{"formula": "CoRu4WTa2", "sg": "C2/m", "xc": "PBEsol", "near-Fermi-level density of states (DOS, window half-width ≈ 0.2 eV) [states/eV per atom]": 1.078}
{"formula": "AlRu4Nb", "sg": "F-43m", "xc": "LDA", "near-Fermi-level density of states (DOS, window half-width ≈ 0.2 eV) [states/eV per atom]": 1.093}
{"formula": "Sn2GaFe5", "sg": "P4/mmm", "xc": "PBEsol", "atomic volume [Å³ per atom]": 13.4}
{"formula": "SrBaB2F10", "sg": "Imm2", "xc": "HSE06", "computed E_gap [eV]": 9.13}
{"formula": "Ag2Co4MoTi", "sg": "P-4m2", "xc": "r2SCAN", "near-Fermi-level density of states (DOS, window half-width ≈ 0.2 eV) [states/eV per atom]": 0.544}
{"formula": "GaMo4GeC2", "sg": "P-6m2", "xc": "r2SCAN", "a-axis lattice constant [Å]": 3.108, "c lattice constant [Å]": 12.73, "calculated density [g/cc]": 8.574, "mean nearest-neighbour distance [Å]": 2.271, "shortest Ge nearest-neighbour distance [Å]": 2.685, "longest Ge–X distance (X = first-shell neighbor) [Å]": 2.685}
{"formula": "MoV2O8", "sg": "Cmm2", "case": "+1% biaxial strain in the (010) plane", "xc": "PBEsol", "directional harmonic mean hole mass ⟨1/mh*⟩⁻¹ [m0]": 1.931, "E_strained − E_unstrained [meV/atom]": 1.291, "mean in-plane stress (negative in compression) [GPa]": 1.831}
{"formula": "CaB2S4", "sg": "I4/m", "xc": "TASK", "remark": "doubtful", "directional harmonic mean hole mass ⟨1/mh*⟩⁻¹ [m0]": 1.053}
{"formula": "YbSb2O4I", "sg": "P4/mmm", "xc": "MACE-MPA-0 (machine-learned potential)", "incompressibility [GPa]": 59}
{"formula": "MgCdY6Al4", "sg": "P4/mmm", "xc": "HSE12", "atomic volume [Å³ per atom]": 24.3}
{"formula": "Al3Co4Ti", "sg": "P4/mmm", "case": "-2.4% biaxial strain in the (110) plane", "xc": "PBEsol", "near-Fermi-level density of states (DOS, window half-width ≈ 0.2 eV) [states/eV per atom]": 0.629, "E_strained − E_unstrained [meV/atom]": 17.32, "mean in-plane stress (negative in compression) [GPa]": -9.984}
{"formula": "Zn4CdO5", "sg": "I4/mmm", "case": "+2% biaxial strain in the (001) plane, other dimensions held", "xc": "r2SCAN", "computed minimum vertical band gap [eV]": 1.862}
{"formula": "Ga2Ni4La2Ca", "sg": "C2/m", "xc": "r2SCAN", "a-axis lattice constant [Å]": 10.28, "length of lattice vector b [Å]": 4.162, "c lattice constant [Å]": 8.203, "calculated density [g/cc]": 6.638, "mean nearest-neighbour distance [Å]": 2.573, "angle β between the conventional lattice vectors a and c [°]": 99.50}
{"formula": "Mn3Co4Fe3", "sg": "P3m1", "case": "on the lattice of Fe3Co4Pd3", "xc": "PBEsol", "remark": "doubtful", "net magnetic moment μ [μB per atom]": 1.41}
{"formula": "Ir4MgZnHf2", "sg": "I4/mmm", "xc": "PET-MAD-S 1.6 (machine-learned potential)", "heat of formation [eV atom⁻¹]": -0.79}
{"formula": "silicon carbide (SiC)", "sg": "I-4", "observed": "SiC (4H, P63mc): hole mass 1 m_e (density-of-states)", "xc": "r2SCAN", "remark": "doubtful", "directional harmonic mean hole mass ⟨1/mh*⟩⁻¹ [m0]": 0.468}
{"formula": "ZnSnSe2", "sg": "P3m1", "case": "at 4 GPa", "xc": "GW (G₀W₀@HSE06)", "computed minimum vertical band gap [eV]": 1.011}
{"formula": "Ba3As2Sb", "sg": "P-62m", "xc": "HSE06", "computed E_gap [eV]": 0.75}
{"formula": "Mg4Zr4NiPd7", "sg": "Cm", "xc": "PBEsol", "near-Fermi-level density of states (DOS, window half-width ≈ 0.4 eV) [states/eV per atom]": 0.636}
{"formula": "MnCoC2", "sg": "Pm", "xc": "PET-OMat-S (machine-learned potential)", "Hill shear modulus [GPa]": 57.34, "Hill-averaged Young's modulus [GPa]": 157.1, "Poisson's ratio (Voigt–Reuss–Hill average)": 0.370, "vL (polycrystal) [km/s]": 6.331, "polycrystalline transverse sound velocity [km/s]": 2.878, "Debye temperature from elastic constants [K]": 477.7}
{"formula": "TiCu2O4", "sg": "Fd-3m", "xc": "MACE-MPA-0 (machine-learned potential)", "c11 [GPa]": 85.99, "c12 [GPa]": 197.6, "c44 [GPa]": 52.85}
{"formula": "1T-PdSe2", "sg": "P-3m1", "observed": "PdSe2 (Pbca): volume 21.20 Å³/atom (diffraction)", "xc": "r²SCAN-L", "atomic volume [Å³ per atom]": 20.9}
{"formula": "TiRbBr3", "sg": "P63/mmc", "xc": "PBEsol", "net magnetic moment μ [μB per atom]": 0.28}
{"formula": "RhV7", "sg": "I4/mmm", "case": "-1% biaxial strain in the (001) plane", "xc": "r2SCAN", "εzz (z normal to the (001) plane) [%]": 0.919}